When ZnZr2 [P63/mmc, hexagonal] is calculated with MACE-MPA-0 (machine-learned potential), the lowest optical phonon at the zone centre (negative if imaginary) is 50.39 cm⁻¹.
We ran r2SCAN meta-GGA on Ag4CaP2 [Cmmm, orthorhombic] (under 2.5 GPa) and found that its lowest optical phonon at the zone centre (negative if imaginary) is 75.42 cm⁻¹.
When ordered Sc0.5In0.5N [C2/m, monoclinic] (ε = +2.4% along [001], all other strain components zero) is calculated with DFT (PBEsol), the theoretical band gap is 1.4 eV.
When HfInLi2Zn2 [I4/mmm, tetragonal] is calculated with PET-OMAD-S (machine-learned potential), the shear modulus (Hill average) is 32.97 GPa, the Young's modulus (Hill average) is 82.23 GPa, the highest zone-centre vibration of the computed cell is 417.9 cm⁻¹, the energy of mixing from Li2HfZn3 and Li2HfIn3 in the P4/mmm structure is 5.704 meV/atom, the Poisson's ratio (Hill average) is 0.247 and the longitudinal speed of sound in a polycrystal is 3.635 km/s.
When SiTa3 [Pm-3m, cubic] is calculated with RPA@r2SCAN, the energy of formation is -0.2 eV per atom. When SiTa3 (P42/n) is measured, the formation enthalpy is -154 kJ/mol, or -0.399 eV/atom (298 K).
We ran rVV10 on Re2SSeTe2 [R3m, rhombohedral] and found that its density of states within about 0.2 eV of the Fermi level is 0.900 states/eV per atom, its spin polarisation near the Fermi level is 29.83 % and its largest spin moment on one atom is 0.571 μB.
When BeBr3Cs [C2/m, monoclinic] is calculated with r2SCAN meta-GGA, the volume is 34 Å³ per atom.
When Hf6In3Nb2V [Cmmm, orthorhombic] is calculated with optPBE-vdW, the volume is 21 Å³ per atom.
We ran DFT (PBEsol) on Nb2Se6Sr [C2/m, monoclinic] (remark: doubtful) and found that its mean electron mass is 0.99 electron masses.
When CuHfZnZr [P4mm, tetragonal] is calculated with WC, the theoretical band gap is 0.0 eV.
We ran DFT (PBEsol) on Cu3MoTi4 [P4mm, tetragonal] and found that its density of states within about 0.2 eV of the Fermi level is 0.850 states/eV per atom, its shear modulus (Hill average) is 52.75 GPa, its Young's modulus (Hill average) is 141.7 GPa, its elastic constant C11 is 240.1 GPa, its elastic constant C12 is 85.84 GPa and its elastic constant C13 is 123.9 GPa.
We ran vdW-DF3-opt1 on ZrGeS3Se [Cmc21] and found that its mean electron mass is 0.52 electron masses.
We ran r2SCAN+rVV10 on CoNiRu2Y8 [P422, tetragonal] and found that its energy of formation is -0.2 eV per atom.
When AlAs3Ga3P [Amm2, orthorhombic] is calculated with MS-B86bl, the volume is 23 Å³ per atom.
When B4MoV [Immm, orthorhombic] is calculated with HISS, the density of states within about 0.2 eV of the Fermi level is 0.240 states/eV per atom.
When BaBiO6P [P312, trigonal] is calculated with MACE-MPA-0 (machine-learned potential), the shear modulus (Hill average) is 33.88 GPa, the Young's modulus (Hill average) is 89.41 GPa, the elastic constant C11 is 178.4 GPa, the elastic constant C12 is 94.75 GPa, the elastic constant C13 is 40.11 GPa and the elastic constant C33 is 96.75 GPa.
When Al2As2GaP [P3m1, trigonal] is calculated with DFT (PBEsol), the energy of formation is -0.4 eV per atom.
When 1T-platinum disulfide [P-3m1, trigonal] (shear strain of +2.25% between the [1-100] and [0001] directions) is calculated with rev-vdW-DF2, the energy relative to the unstrained cell is 1.011 meV/atom and the shear stress is 0.779 GPa.
When Br2FY [Immm, orthorhombic] is calculated with HSE06+D3(BJ), the volume is 28 Å³ per atom.
We ran DFT (PBEsol) on Cd2CsP2Rb [P4mm, tetragonal] (+1.6% (001) biaxial strain) and found that its lowest optical phonon at the zone centre (negative if imaginary) is 61.35 cm⁻¹.
When Ag3F7Sn [Cm, monoclinic] (under 4 GPa) is calculated with DFT (PBEsol) (remark: without LO-TO splitting), the top optical phonon is 523 cm⁻¹.
We ran r2SCAN meta-GGA on ordered Si0.5Ge0.5 [P-6m2, hexagonal] (shear strain of +3.6% between the [0001] and [11-20] directions) and found that its energy relative to the unstrained cell is 4.578 meV/atom and its shear stress is 1.910 GPa.
We ran vdW-DF3-opt1 on I5InNa4 [Immm, orthorhombic] and found that its volume is 34 Å³ per atom.
We ran DSH on baddeleyite-type NbNO [P21/c] (+0.5% biaxial strain in the (010) plane) and found that its theoretical band gap is 3.0 eV. In experiments on NbNO (P21/c), the band gap is 2.1 eV (film).
When TaPd2Pt [P4/mmm] (on the lattice of VPd2Pt) is calculated with MACE-MPA-0 (machine-learned potential) (remark: without LO-TO splitting), the top optical phonon is 228 cm⁻¹.
When Ag2GaSr [R-3m, rhombohedral] (+0.8% uniaxial deformation along [1-100]) is calculated with SevenNet-0 (machine-learned potential), the energy relative to the unstrained cell is 0.254 meV/atom and the uniaxial stress, positive in tension is 0.404 GPa.
We ran HSE06 hybrid DFT on BaCa2LiSr [P4/mmm, tetragonal] (constrained to the BaSrCa2Cu lattice) and found that its density of states within about 0.2 eV of the Fermi level is 1.039 states/eV per atom.
We ran HSE06+BSE on SrHfV2O8 [P-3m1] and found that its binding energy of the lowest direct exciton is 1.349 eV, its energy of the lowest bright exciton is 3.431 eV and its refractive index at 589 nm with excitons is 2.059.
We ran LAK on AgCuAl2Te4 [I-42m] and found that its theoretical band gap is 1.1 eV.
When CdS3Te2Zn4 [Imm2, orthorhombic] is calculated with PET-OMat-S+D3(BJ) (machine-learned potential), the bulk modulus is 59 GPa.
We ran HSE06+D3(BJ) on Se4Sn3Te2 [P3m1, trigonal] and found that its volume is 26 Å³ per atom.
When Hf2O8SiSn [Cmmm, orthorhombic] is calculated with r2SCAN meta-GGA, the bulk modulus is 242 GPa.